Calculated properties

* KGdSeTe (R3m), under biaxial strain of +2.25% in the (0001) plane: PBE volume 34.3 A^3/atom
* In2AsN (P-4m2), -3% biaxial strain in (001), no Poisson relaxation: r²SCAN average nearest-neighbor distance 2.285 Å, distance from indium to the closest atom in its first coordination shell 2.204 Å, maximum distance from In to its first-shell neighbors 2.204 Å
* niobium tantalum silicide (NbTa3Si4) (Pmm2): LDA DOS within ~0.2 eV of EF 0.356 states/eV per atom
* zirconium vanadium tungsten carbide (ZrVWC2) (R3m): PBEsol enthalpy of formation -0.43 eV atom⁻¹
* chalcopyrite MgSiN2: PET-OMat-S+D3(BJ) (machine-learned potential) enthalpy of formation -1.33 eV atom⁻¹
* Ni2CoSn (Fm-3m): PET-OMat-S (machine-learned potential) volume 13.1 A^3/atom
* Ge2O3 (P21/c): MACE-MPA-0 (machine-learned potential) lowest q = 0 optical phonon frequency ν_opt (minus sign if imaginary) 83.04 cm⁻¹
* Au9Ag2CuIn3 (P3m1): rev-vdW-DF2 volume 20.2 A^3/atom
* InBAsSb (R3m): PBE+D3(BJ) (remark: doubtful: the gap is so narrow that the bands may be crossed or inverted) calculated lowest direct band-gap energy E_dir 0.114 eV
* PtNi4CuAl6 (Pm), +1.5% uniaxial strain along [010]: PBE DOS within ~0.4 eV of EF 0.330 states/eV per atom
* Zr4Cr3N7 (C2/m): PBEsol enthalpy of formation -1.30 eV atom⁻¹
* monoclinic NaOH (P21/m), under biaxial strain of +1% in the (001) plane: r²SCAN volume 10.6 A^3/atom; vs experimental value: unstrained NaOH (P21/m): volume 10.98 Å³/atom (diffraction)
* CoSb6S2 (P-62m): PBEsol enthalpy of formation 0.17 eV atom⁻¹
* lithium bismuth oxide (Li5BiO) (F-43m), under 2 GPa: HSE06@PBE calculated lowest direct band-gap energy E_dir 0.966 eV
* Hf2SnO6 (P-3m1): PBE calculated band gap 2.62 eV
* hcp Sn: PBE+D2 DOS within ~0.2 eV of EF 0.557 states/eV per atom, energy referenced to the white-tin (A5) structure 37.22 meV per atom
* Sc5B2N7 (C2/m): MACE-MPA-0 (machine-learned potential) (remark: without LO-TO splitting) top zone-centre optical mode 1105 cm⁻¹
* NbTiV2Si4 (Pmmm): PBEsol enthalpy of formation -0.44 eV atom⁻¹
* iron oxide (Fe2O3) (R-3c), under biaxial strain of +1.5% in the (10-10) plane: r²SCAN magnetization M 1.44 μB per atom; vs experimental value: unstrained Fe2O3 (γ): saturation moment per atom 0.46 μB
* indium vanadium telluride (InVTe4) (P-6m2): vdW-DF-cx (remark: doubtful: it includes the strain energy of another functional's geometry) enthalpy of formation -0.08 eV atom⁻¹
* cubic Sc2O3, +2.25% [001]/[110] shear strain: PET-OMAD-S (machine-learned potential) E_strain 1.585 meV per atom, τ 1.921 GPa
* Ga6TeSe2S3, two-dimensional crystal, uniaxial strain of -0.8% parallel to the shortest primitive vector: HSE06@PBE (remark: doubtful) valence band maximum below the vacuum level 6.47 eV
* titanium zirconium molybdenum silicide (Ti2ZrMoSi4) (Pm): r2SCAN+rVV10 (remark: doubtful: it includes the strain energy of another functional's geometry) enthalpy of formation -0.68 eV atom⁻¹
* Ti3Co3SiGe2 (P-62c): MACE-MPA-0 (machine-learned potential) B0 182 GPa